Crystal & Symmetry & System & Theory & Remark & Result & experimental value \\
\hline
LiAsF6 & R-3 & - & r2SCAN+rVV10 & - & volume per atom 11 A^3/atom & - \\
Hf5Sn2 & R-3m & (0001) surface & DFT (r2SCAN) & - & work function Φ 3.7 eV & - \\
Cd$_{8}$Al$_{8}$Sb$_{7}$PTe$_{8}$(13$\bar{4}$) & P1 & - & DFT (r2SCAN) & - & E$_{surf}$ 0.4 J m-2 & - \\
Sc$_{3}$PtCu$_{2}$ & P$\bar{3}$m1 & - & DFT (r2SCAN) & - & formation enthalpy -0.7 eV/atom & - \\
Sr$_{3}$MoO$_{6}$ & R$\bar{3}$ & Zn$_{i}$ center & r2SCAN, against HSE06's band edges & - & deepest defect energy level (above the VBM or below the CBM, whichever is closer) 1.49 eV & - \\
Sm3SbO3 & C2/m & - & G₀W₀@r2SCAN & 4f levels left out & calculated electronic energy gap E$_{g}$ in the G0W0 approximation 1.49 eV & - \\
CaCu$_{6}$Ge$_{2}$ & P4/mmm & - & r2SCAN+rVV10 & - & total magnetic moment per atom 0.0 μB per atom & - \\
Ni$_{5}$Sn & C2/m & - & DFT (r2SCAN) & - & particle elongation (Gibbs–Wulff construction) 1.02; ECS flatness 1.064; percentage area of the main crystallographic form in the equilibrium habit 35 %; Wulff-averaged surface energy 1.71 J m-2; E$_{f}$ of a 5 nm nanoparticle 0.131 eV/atom; Wadell sphericity of the Wulff polyhedron 0.92 & - \\
Cd$_{2}$ZnSe$_{2}$S & Cmc2$_{1}$ & Mg$_{i}$ center & r2SCAN+rVV10 & with one Cd atom pushed out of its site & voltage on addition of one Mg atom -0.54 V; excess volume of the cell with one added Mg atom over the pristine cell 20.0 Å^3 & - \\
HfTi4N4 & C2/m & rich: N & DFT (r2SCAN) & - & surface energy γ of the lowest-energy face in its most stable termination at the nitrogen-rich limit 1.75 J m-2; Φ (lowest-energy face, lowest-energy termination, N-rich limit) 3.05 eV & - \\
Fe2MnSi & Fm-3m & - & DFT (r2SCAN) & - & maximum atomic magnetic moment μ$_{max}$ 2.76 Bohr magnetons; saturation magnetization 0.00 T; absolute value of the spin polarization at E$_{F}$ 0.00 %; energy change from FM to the most stable non-FM ordering -50 meV per magnetic atom & saturation moment per atom = 0.625 μB (isothermal magnetization at 100 K) \\
BaAu$_{2}$P$_{4}$(012) & Fddd & - & DFT (r2SCAN) & - & E$_{surf}$ 0.6 J m-2 & - \\